## TaMoS₄ (space group P3̄m1), neutral vacant S site (Va_S) (site 2 of 4), 36-atom cell
PBE+D3(BJ) results
remark: doubtful
density of states within about 0.4 eV of the Fermi level: 0.289 states/eV per atom

## spinel Co₂SiO₄
vdW-DF-C09 results
density of states within about 0.4 eV of the Fermi level: 0.597 states/eV per atom
spin polarisation near the Fermi level: -96.92 %
largest spin moment on one atom: 2.554 μB
measured: Co2SiO4 (orthorhombic, Pnma): ordered moment 3.3 μB (for Co, 4.2 K)

## ordered Sc₀.₅Al₀.₅N (space group P6̄m2), neutral vacant Sc site (Va_Sc), 48-atom cell, from the pure elements
PET-OMat-S (machine-learned potential) results
formation energy: 8.62 eV

## Hf₂CN (space group R3̄m), under -0.5% of biaxial strain in the (0001) plane ({111} on the underlying cubic axes)
LDA results
density of states within about 0.4 eV of the Fermi level: 0.235 states/eV per atom

## Pt6Si3Ge (space group C2/m)
PBE results
formation energy: -0.59 eV/atom

## FeTaO₄ (space group P2₁/c), (001) surface, 10.2 Å film
r²SCAN results
remark: not the ground state
electron affinity: 5.41 eV

## ordered AlP₀.₂As₀.₈ (space group I4̄), neutral vacant Al site (Va_Al) (next to 4 As), 30-atom cell, from the pure elements
LDA results
remark: doubtful: it includes the strain energy of another functional's geometry
formation energy: 4.64 eV

## TiNbCN (space group P4/mmm)
PBE results
volume: 10.5 Å³/atom

## Li, slab model of the (110) surface, about 7 Å thick, with Ag for the outermost Li
r²SCAN results
density of states within about 0.2 eV of the Fermi level: 0.321 states/eV per atom

## Cu₃Ni, slab model of the (111) surface, about 8 Å thick, with Ag for the outermost Cu
PBEsol results
work function: 4.92 eV

## ordered CdS₀.₆Se₀.₄ (space group Cm), Te dopant on a Se site (Te_Se) (site 1 of 2), 1 in 6
LDA results
calculated widest gap near the Fermi level: 0.230 eV
calculated gap between filled and empty levels: 0.230 eV

## Si
LDA results
volume: 20.0 Å³/atom
measured: volume 20.02 Å³/atom (diffraction)

## GaAl3PAs3 (space group Pm), neutral Al vacancy (next to 4 As), 32-atom cell, from the pure elements
r²SCAN results
remark: doubtful: it includes the strain energy of another functional's geometry
formation energy: 4.56 eV

## WS₂, 2D form
PBE results
electron affinity: 3.57 eV

## ZrSnS₂Se₂ (space group Pm), 2D form, 1 layer
r²SCAN results
remark: doubtful
electron affinity: 6.23 eV

## cubic Ag₂O (space group Pn3̄m), N dopant on an O site (N_O), 1 in 8
LDA results
remark: doubtful: it includes the strain energy of another functional's geometry
substitution energy: 2.68 eV

## ordered In₀.₈Al₀.₁Ga₀.₁P₀.₆As₀.₄ (space group P1)
PBE results
remark: doubtful: the gap is so narrow that the bands may be inverted
hole mass (harmonic mean over directions): 0.057 m_e

## LaYAl₂O₆ (space group R32)
PBEsol results
lattice constant a: 5.310 Å
lattice constant c: 12.85 Å

## W₃Ge₂Si₄ (space group Fmm2), (100) surface, 9.2 Å film
PBE results
surface energy: 2.01 J/m2

## MoSeTe (space group P3̄m1), 2D form, 2 layers
LDA results
electron affinity: 4.72 eV

## CdTe
LDA results
longitudinal speed of sound in a polycrystal: 3.318 km/s
transverse speed of sound in a polycrystal: 1.591 km/s
elastic Debye temperature: 166.2 K
measured: longitudinal speed of sound 3.35 km/s (zincblende), transverse speed of sound 1.7 km/s (zincblende, 300 K), Debye temperature 160 K (zincblende, calorimetric, low-temperature limit)

## ordered GaAs₀.₈Sb₀.₂ (space group Cm), neutral vacant Ga site (Va_Ga) (site 3 of 5), 30-atom cell
WC results
remark: doubtful
net spin moment of the cell: 0.455 μB
largest spin moment on one atom: 0.083 μB

## Zr₂AlN (space group P6₃/mmc), (101̄0) surface, 14.0 Å film
AM05 results
remark: doubtful: it includes the strain energy of another functional's geometry
surface energy: 2.49 J/m2

## ordered GeS₀.₅Se₀.₅ (space group Pmn2₁), neutral Ge on the Se site (Ge_Se), 32-atom cell, from the pure elements
LDA results
remark: doubtful: it includes the strain energy of another functional's geometry
formation energy: 2.01 eV

## Mg4CdS5 (space group I-4m2), (100) surface, 4.0 Å film
PBEsol results
ionization energy: 6.27 eV

## AgAl (space group R3̄m)
PBE results
lattice constant a: 2.962 Å
lattice constant c: 13.39 Å

## Cu₆Zn (space group C2/m)
PET-OMat-S (machine-learned potential) results
volume: 12.1 Å³/atom

## CSi₃ (space group P3m1)
GFN1-xTB (tight binding) results
density of states within about 0.4 eV of the Fermi level: 0.101 states/eV per atom

## Te₂Se (space group C2)
r²SCAN+rVV10 results
highest zone-centre vibration of the computed cell: 183.6 cm⁻¹
energy of mixing from Te and Se in the P3121 structure: -18.73 meV/atom

## CuAlCl₄ (space group P4̄2c), neutral vacant Cu site (Va_Cu), 24-atom cell, from the pure elements
MACE-MPA-0 (machine-learned potential) results
formation energy: -0.07 eV

## NaCl-type SnSe, (110) surface, 10.6 Å film
PBEsol results
work function: 4.09 eV
measured: SnSe (Pnma): work function 3.9 eV

## SnSi₂ (space group P3m1), (112̄0) surface, 4.1 Å film, hydrogen-capped
r²SCAN+D3(BJ) results
electron affinity: 2.90 eV